Computed values

Formula; Space group; System; Theory; Remark; Result; experimental value
ordered Ti0.5Zr0.5Si; C2/m; -; PBEsol; -; lowest optical phonon at the zone centre (negative if imaginary) -85.35 cm⁻¹; -
C1 Ga1 Zr2; P63/mmc; -; HSE06; doubtful: it includes the strain energy of another functional's geometry; energy relative to the R3m structure -32.92 meV/atom; -
Ag1 F2 K1; P63/mmc; (11-20) biaxial strain, ε = -3%; r2SCAN+D3(BJ); -; static permittivity 6.8; -
Al1 Co2 Si1; Fm-3m; -; LDA; -; bulk modulus 235 GPa; -
zinc-blende BeSe; F-43m; under 20 GPa; SOGGA11; -; "mean electronic relative permittivity 6.604; long-wavelength refractive index (mean over directions) 2.570; birefringence (extraordinary less ordinary index) 0.000"; BeSe (F-43m) at ambient pressure: electronic permittivity = 6.1
Au1 Cu1; P213; -; LDA; -; density of states within about 0.2 eV of the Fermi level 0.355 states/eV per atom; -
Mo2 Ta3; R-3m; -; optB88-vdW; -; density of states within about 0.2 eV of the Fermi level 0.714 states/eV per atom; -
As2 Hg3 P3 Sb1; Cm; -; HSE06+D3(BJ); -; calculated band gap 0.50 eV; -
MoGeSi; P-62m; -; PET-OMat-S (machine-learned potential); -; lowest optical phonon at the zone centre (negative if imaginary) 75.02 cm⁻¹; -
CuAu5Ga2; I4/mmm; -; HSE03; -; calculated band gap 0.00 eV; -
Cu1 Ru2 W1; Fm-3m; -; r2SCAN+rVV10; -; energy of formation 0.07 eV per atom; -
Bi2 Ge1 Te4; R-3m; -; LDA; -; volume 31.0 Å³ per atom; volume = 29.61 Å³/atom (diffraction)